DFT results

CuNbO3 (C2)
functional: r²SCAN
atomic volume: 14 A^3/atom
experiment: CuNbO3 (C2/m): volume = 13.54 Å³/atom (diffraction)